Computed values

crystal  space group  case  method  remark  result  lab value
C₃HClTe₃  P2₁/c, no. 14  -  HSE06+D3(BJ)  -  calculated energy gap 1.52 eV  -
PbGe₃Te₄  R3m, no. 160  P = 3 GPa  PBEsol0  -  calculated E_g (direct) 1.503 eV; optical transition energy (median) 2.991 eV  -
CrFeIr₂  Pmmm, no. 47  -  PBEsol  -  cell parameter a 2.650 Å; length of lattice vector b 3.608 Å; cell parameter along the c axis 5.312 Å; crystal density 16.10 g/cm³; average nearest-neighbor distance ⟨d_NN⟩ 2.602 Å; smallest first-neighbour distance of chromium 2.601 Å  -
Ta₂NiAs  P2₁/m, no. 11  -  vdW-DF-cx  doubtful: it includes the strain energy of another functional's geometry  E_f -0.38 eV atom⁻¹  -
ordered Mg₀.₅Cd₀.₅PbO₂  Pmm2, no. 25  cell parameters taken from MgCdSn₂O₄  rev-vdW-DF2  -  hole eff. mass (directional harmonic avg.) 0.804 m_0; optical transition energy (median) 3.692 eV  -
CdSiP2  I-42d  -  HSE06  -  calculated energy gap 2.03 eV  band gap = 2.2 eV (chalcopyrite, 0 K)
Zr₈Cu₂FeNi  P422, no. 89  strained +1.8% in shear between [001] and [110]  SevenNet-l3i5 (machine-learned potential)  -  energy difference ΔE with respect to the unstrained lattice 0.306 meV/atom; tangential stress 0.287 GPa  -
FePb₂C₆As₆  P3̄1m, no. 162  -  r2SCAN+rVV10  -  E_f 1.21 eV atom⁻¹  -
Cu₂CrGaO₄  P3̄m1, no. 164  120° spin spiral  LDA  -  calculated energy gap 0.85 eV  CuGa0.5Cr0.5O2 (alloy, rhombohedral delafossite, R-3m): band gap = 2.79 eV (film, 300 K, UV-Vis transmittance)
Ge₆Si₅C₃  Cm, no. 8  under uniaxial strain of -1% in the [001] direction  r2SCAN  -  first-shell Si bond distance (max.) 2.345 Å; avg. transverse strain ε_T 0.265 %  -
ordered Cd₀.₂₅Hg₀.₅Zn₀.₂₅Te  R3m, no. 160  -  HSE06  -  average volume per atom 33.7 Å³/atom  -
Sc₂Al  P6₃/mmc, no. 194  biaxial ε_∥ = -0.5%, (101̄0) plane  PBEsol  -  average volume per atom 20.6 Å³/atom  -